Simulation summary

With GGA-PBEsol, we obtain for YScTa2Ga4As4 (C222) a volume of 17.2 Å³ per atom. Calculations on LiMg (P4/mmm) with GGA-PBE yield a volume of 20.3 Å³ per atom. Calculations on Mn2SSe (P2_1/m) with GGA-PBE yield a volume of 18.2 Å³ per atom. Calculations on Si8CGe7 (C2) ((001)-plane biaxial strain: +0.75%) with GFN1-xTB (tight binding) yield a volume of 21.3 Å³ per atom. With rigid-ion Morse (force field), we obtain for Ruddlesden-Popper Ba2SnO4 (I4/mmm) a volume of 16.4 Å³ per atom. As measured, it has a volume of 16.17 Å³/atom (diffraction). Calculations on KAgBr2 (P-3m1) (at 1 GPa) with r²SCAN yield a volume of 28.4 Å³ per atom. With MACE-MPA-0 (machine-learned potential), we obtain for NiPd (P-6m2) a volume of 13.4 Å³ per atom. Calculations on Ti3ZrO8 (P-4m2) with GGA-PBEsol yield a volume of 10.0 Å³ per atom. With GGA-PBEsol, we obtain for YFe3 (R-3m) a volume of 14.2 Å³ per atom. Calculations on NaVO2S (P4/mmm) with PET-OMat-S (machine-learned potential) yield a volume of 13.7 Å³ per atom. Calculations on alpha-AlPO4 (uniaxial strain ∥ [11-20]: -3%) with PET-OMat-S (machine-learned potential) yield a volume of 13.4 Å³ per atom. In experiments on unstrained AlPO4 (P3121), the volume is 12.86 Å³/atom (diffraction). With PET-OMAD-S+D3(BJ) (machine-learned potential), we obtain for Zr3N2O3 (Cmc2_1) a volume of 13.9 Å³ per atom. With GGA-PBE, we obtain for Hf2ZrNbO8 (P2) a volume of 14.1 Å³ per atom. Calculations on TaSbO5 (I4mm) with WC yield a volume of 18.8 Å³ per atom. With r²SCAN, we obtain for TlGa3AlP5 (R3m) a volume of 21.6 Å³ per atom. Calculations on KLaZrNbO6 (F-43m) (at 2.5 GPa) with SevenNet-0 (machine-learned potential) yield a volume of 13.9 Å³ per atom.